First-principles data

Ca3AuIn3Ge2 [P31m], neutral Au-on-In antisite, 27-atom cell
functional: AM05
density of states within about 0.4 eV of the Fermi energy: 0.282 states/eV per atom

BeZn3Se4 [I-42m, no. 121], (1 0 0) facet, d_slab = 5.5 Å
functional: HSEsol
theoretical minimum direct band gap: 1.528 eV

BeCu2Cl4 [I-42m, no. 121], neutral Be on the Cu site (Be_Cu), 35-atom cell, chemical potentials of the pure elements
functional: HSE06
remark: doubtful: it includes the strain energy of another functional's geometry
formation energy E_f: 2.07 eV

Bi2InSbSTe5 [Pm]
functional: PET-OMAD-S+D3(BJ) (machine-learned potential)
compression modulus: 45 GPa

Sc2C [P-3m1]
functional: r2SCAN+SOC
density of states within about 0.4 eV of the Fermi energy: 0.741 states/eV per atom

TaZn3 [P63/mmc, no. 194], Nb replacing Ta (Nb_Ta) (site 2 of 2), substitution level 1/12
functional: r²SCAN
length of lattice vector a: 5.510 Å
c: 8.932 Å
mean distance between the dopant and its 12 nearest neighbours: 2.751 Å
relative change in volume per atom: 0.085 %

Fe2HfF8 [I-42m, no. 121], (1 1 0) facet, d_slab = 10.4 Å
functional: HISS
largest atomic spin magnetic moment: 3.621 μ_B

In3P2As [C2, no. 5], (1 0 0) facet, d_slab = 18.9 Å
functional: PBEsol+D3
CBM depth below vacuum: 4.25 eV

HgTe [F-43m, no. 216], As replacing Te (As_Te), with 6.25% arsenic
functional: r²SCAN
length of lattice vector a: 6.535 Å
mean distance between the dopant and its 4 nearest neighbours: 2.576 Å
relative change in volume per atom: -1.732 %

ordered In0.5Ga0.5P0.25Sb0.75 [R-3m, no. 166]
functional: r²SCAN
density of states within about 0.4 eV of the Fermi energy: 0.470 states/eV per atom

B-type Sc2O3, Sn replacing Sc (Sn_Sc) (site 3 of 3), substitution level 1/12
functional: HSE06
theoretical largest energy gap near the Fermi level: 4.588 eV
theoretical energy gap between occupied and unoccupied states: 0.000 eV
experiment: undoped Sc2O3 (Ia-3): band gap = 6.3 eV

In2GaAlN2P2 [Pm]
functional: HSE06
theoretical bandgap energy: 0.00 eV